First-principles data

- beta-quartz SiO2, biaxial ε∥ = +2%, (10-10) plane: r2SCAN energy relative to the unstrained cell 7.233 meV/atom, mean in-plane stress, positive in tension 4.437 GPa
- PdLi2 (space group P6/mmm, #191): PBEsol lattice constant a 4.184 Å, lattice constant c 2.674 Å, density 4.926 g/cm³, mean distance to the nearest neighbour 2.502 Å; vs experiment: a = 4.227, c = 2.732 Å (diffraction)
- Y2O3 (space group R-3c), -1.6% biaxial strain in the (11-20) plane: PET-OMat-S (machine-learned potential) energy relative to the unstrained cell 5.318 meV/atom, mean in-plane stress, positive in tension -3.709 GPa
- NbCoSr4O8 (space group Cmmm, #65): PBE+U largest spin moment on one atom 0.000 μB
- NiCuFe6 (space group P4/mmm, #123): EAM (force field) bulk modulus 158 GPa
- MnS2 (space group R-3m, #166): rev-vdW-DF2 magnetic moment 0.93 μB per atom
- Sn3Ag12Sb (space group Pmm2, #25): PBE density of states within about 0.4 eV of the Fermi level 0.264 states/eV per atom
- GeBiSbS4 (space group R3m, #160): LDA (remark: doubtful: the gap is so narrow that the bands may be inverted) electron effective mass 0.18 electron masses